Simulation summary

W10O29 (P2/m) by r2SCAN+U+rVV10 (remark: the magnetic order is undecided) -> largest site-resolved magnetic moment 0.09 μB, saturation magnetic polarisation Js 0.00 T, abs(P(EF)) 14 %, energy gain of the FM state over the most stable alternative spin configuration 4 meV per magnetic atom
Zn2Pd5As (#55), (120) slab by DFT-r2SCAN -> surface energy per unit area 1.24 J/m²
La3IrGe2 (Pnma), (201) surface by DFT-PBEsol -> surface energy per unit area 0.95 J/m²
Al4Pu (#74) by DFT-r2SCAN -> shear modulus 59 GPa, elastic modulus 142 GPa
Ru3MoP2 (#26), (120) slab by DFT-r2SCAN -> surface energy per unit area 2.37 J/m²
Nb4SnBa6O18 (#166) by DFT-HSE06 -> magnetic moment 0.00 Bohr magnetons per atom
Mo2Ba3O8 (#15) by DFT-r2SCAN -> shear modulus 23 GPa, elastic modulus 60 GPa
OsNb8Mo3O32 (P1) by DFT-r2SCAN -> bulk modulus B0 144 GPa
AuNa3Ge4 (#59) by DFT-r2SCAN -> magnetic moment 0.00 Bohr magnetons per atom
monoclinic LiVO3 (C2/c) by an optimally tuned hybrid -> calculated energy band gap 5.41 eV; vs experimental value: band gap = 3.1 eV (powder, 295 K, diffuse reflectance)
Fe3MnSc2 (#166), (11-20) slab by DFT-r2SCAN -> surface energy per unit area 2.00 J/m²
Pd4In3 (R-3) by DFT-r2SCAN -> E_form -0.56 eV per atom
PKU-5 (Al4B6O15), neutral Al vacancy, Al-rich by r2SCAN+rVV10 -> defect formation energy 13.57 eV
Ga4Cu3AgSe8 (#1) by r2SCAN+rVV10 -> bulk modulus B0 70 GPa
Pt3PdAg2S8 (#10) by DFT-HSE06 -> calculated energy band gap 1.03 eV
Hf2NiAl3 (R-3m), (01-15) surface, no spin by DFT-r2SCAN -> work function 4.00 eV
Ag4SO4Te (#198) by the study of doping limits (r2SCAN, against HSE06's band edges) -> depth of the n-type pinning level below the bottom of the conduction band -0.186 eV, p-type Fermi level limit above Ev 0.53 eV
BiTiO3Cl (Pnma) by DFT-HSE06 -> calculated smallest valence-to-conduction band separation at the same k-point 4.33 eV, density 5.83 g/cm³, E_hull (compound itself excluded from the hull) 154 meV per atom
Th(SeO3)2 (P21/c) by DFT-r2SCAN -> density 5.77 g/cm³, E_hull (compound itself excluded from the hull) -81 meV per atom, E_coh 5.09 eV per atom
Sn2InS4 (#65) by r2SCAN+rVV10 -> density 4.78 g/cm³, E_hull (compound itself excluded from the hull) 56 meV per atom, E_coh 3.66 eV per atom, density of states at the Fermi level 0.25 per eV per atom
Al5Ni2La (#71) by DFT-r2SCAN -> shear modulus 67 GPa, elastic modulus 165 GPa
GaN, C incorporated on the N sublattice by the study of a defect (r2SCAN+rVV10, against HSE06's band edges) -> defect formation energy for a midgap Fermi level, minimized over the allowed atomic chemical potentials 1.91 eV
AlPdMg (#74), (211) slab by DFT-r2SCAN -> surface energy per unit area 1.30 J/m²
RuCs2O4 (#62) by DFT-r2SCAN -> elongation of the Wulff polyhedron 1.05, flatness of the Wulff polyhedron 1.103, average surface energy γ_avg of the Wulff particle 0.23 J/m², nanoparticle formation energy (size 5 nm) -1.459 eV per atom
Al18Cr36C18O (#187), NM calculation by DFT-r2SCAN -> atomic volume 10.8 Å³ per atom
Ti4C3 (#12) by DFT-r2SCAN -> E_form -0.94 eV per atom
InSr2Ge (#11), neutral In vacancy by DFT-r2SCAN -> total magnetic moment difference (cell with one vacancy minus perfect cell) 0.00 μB
Ba2Zr3S8 (C2/m), (110) surface by DFT-r2SCAN -> surface energy per unit area 0.42 J/m²
Y3LaO6 (#206) by DFT-PBEsol -> magnetic moment 0.00 Bohr magnetons per atom
Y2Ge2O7 (P21/m) by DFT-HSE06 -> calculated smallest valence-to-conduction band separation at the same k-point 5.72 eV
CoTa4C2 (#164), (0001) slab, slab: large by DFT-r2SCAN -> E_ads(O) from r2SCAN -2.70 eV
Bi2CaSe4 (#166) by r2SCAN+rVV10 -> E_form -0.96 eV per atom